First-principles data

According to GGA-PBEsol, I2Pb7Te6 in No. 2 has a theoretical band gap of 0.86 eV.

According to Slack's formula on PBEsol's elastic constants, H4Li7P in No. 139 has a lattice thermal conductivity at 300 K by Slack's formula of 19.4 W/(m K).

At the r2SCAN+rVV10 level, Ca2ThI6 in P3m1 shows a net magnetic moment of 0.00 μB/atom.

According to r²SCAN, CPW3 in No. 63 has a formation energy of 0.03 eV/atom.

According to r2SCAN+rVV10, Br5Re3Se2 in No. 146 has a formation energy of -0.47 eV/atom.

At the r2SCAN+rVV10 level, CoGeO3 in No. 15 shows a largest atomic moment of 2.56 μB, a magnetisation of 0.00 T and a lead of parallel spins over the best other order of -17 meV per magnetic atom. Measurements on CoGeO3 (C2/c) find an ordered moment of 4.39 μB (single crystal, for Co, 3 K, single-crystal neutron diffraction).

At the r2SCAN+U level, FeO6SbTi in No. 146 shows a largest atomic moment of 3.93 μB, a magnetisation of 0.00 T and a lead of parallel spins over the best other order of -3 meV per magnetic atom.

According to r²SCAN, As2Ge3Na2O12 in No. 148 has a theoretical band gap of 2.71 eV.